Computed values

DFT-r2SCAN gives VO2 (I41/amd) (remark: doubtful: it includes the strain energy of another functional's geometry) an energy of formation of -2.61 eV/atom. Experiment gives VO2 (II) a formation enthalpy of -721 kJ/mol (298 K). DFT-PBE gives tetragonal ScZnInC2 (P-4m2) a bulk modulus of 92 GPa. PBE+D3(BJ) gives trigonal Al3B3N5P (P3m1) (at a pressure of 2 GPa) a volume of 9.4 Å³/atom. PET-MAD-S 1.6 (machine-learned potential) predicts that NbSiC2 (P3m1) has a volume of 12.4 Å³/atom. DFT-r2SCAN gives orthorhombic Pb2ZrSnO6 (Pmm2) a mean electron mass of 0.35 m_e. r²SCAN+D3(BJ) gives tetragonal TaOCl3 (P42/mnm) (at a pressure of 1.5 GPa) a hole mass (harmonic mean over directions) of 1.488 m_e. DFT-PBE gives monoclinic silver plumbite (C2/c) (-3% isotropic strain within the (001) plane) (remark: doubtful) a hole mass (harmonic mean over directions) of 1.034 m_e. HSE06@PBE gives GeSiO4 (I-4) (+1.5% biaxial strain in the (001) plane) a calculated smallest direct gap of 6.519 eV. MEAM (force field) predicts that tetragonal MnFeCo3Ni3 (P-4m2) (-3% isotropic strain within the (001) plane) has an energy relative to the unstrained cell of 17.97 meV/atom and a mean in-plane stress, positive in tension of -8.907 GPa. MACE-MPA-0 (machine-learned potential) gives orthorhombic BaSrRu2O6 (Amm2) (biaxially strained by +1.5% in the (100) plane, cell otherwise fixed) an energy relative to the unstrained cell of 5.692 meV/atom and a mean in-plane stress, positive in tension of 4.493 GPa. DFT-PBEsol predicts that NbVW2Ge4Si4 (Pmmm) (+4.5% shear strain between [010] and [100]) has a density of states within about 0.4 eV of the Fermi level of 0.310 states/eV per atom. DFT-PBEsol predicts that tetragonal CuIn2PS2 (I-4m2) has a density of 4.822 g/cm³, a mean distance to the nearest neighbour of 2.408 Å, a lattice constant a of 4.015 Å, a lattice constant c of 16.59 Å and a mean distance from the P site to its 4 nearest neighbours of 2.513 Å. DFT (LDA) gives trigonal CaHg2Bi2 (P-3m1) a calculated band gap of 0.00 eV. DFT-HSE06 predicts that orthorhombic In2PAs (Pmn21) (+0.75% [010]/[001] shear strain) has a calculated smallest direct gap of 0.907 eV. MACE-MPA-0 (machine-learned potential) predicts that In2PSb (P-4m2) has a volume of 31.2 Å³/atom. PET-MAD-S 1.6 (machine-learned potential) predicts that hexagonal Ni2SSe (P-6m2) (at a pressure of 4.5 GPa) has a lowest optical phonon at the zone centre (negative if imaginary) of 108.2 cm⁻¹. DFT-PBEsol gives fcc indium a volume of 25.5 Å³/atom. As measured, In (I4/mmm) has a volume of 26.14 Å³/atom (diffraction). PET-OMat-S (machine-learned potential) predicts that PdPb2 (I4/mcm) (+3% biaxial strain in the (001) plane) has an energy relative to the unstrained cell of 8.175 meV/atom and a mean in-plane stress, positive in tension of 1.697 GPa. PET-OMat-S (machine-learned potential) gives a sheet of GeSiCS a mean in-plane Young's modulus of the sheet of 80.56 N/m. PET-OMAD-S (machine-learned potential) gives rock-salt GaN (Fm-3m) an energy relative to the wurtzite structure of 430.0 meV/atom. DFT-PBE predicts that monoclinic NiGa2S2Se2 (C2) has a density of states within about 0.2 eV of the Fermi level of 0.361 states/eV per atom, a spin polarisation near the Fermi level of -74.56 % and a largest spin moment on one atom of 1.132 μB. DFT-PBE predicts that orthorhombic YSc2In2N5 (Immm) (-0.8% isotropic strain within the (001) plane) (remark: without LO-TO splitting) has a top optical phonon of 576 cm-1. DFT-PBE predicts that orthorhombic HfV3Si4 (Pmm2) (+2% isotropic strain within the (100) plane) has a density of states within about 0.2 eV of the Fermi level of 0.649 states/eV per atom, an energy relative to the unstrained cell of 0.696 meV/atom and a mean in-plane stress, positive in tension of 0.056 GPa. PET-OMAD-S (machine-learned potential) gives tetragonal PbBi (P4/mmm) (-1% isotropic strain within the (110) plane) a volume of 30.1 Å³/atom.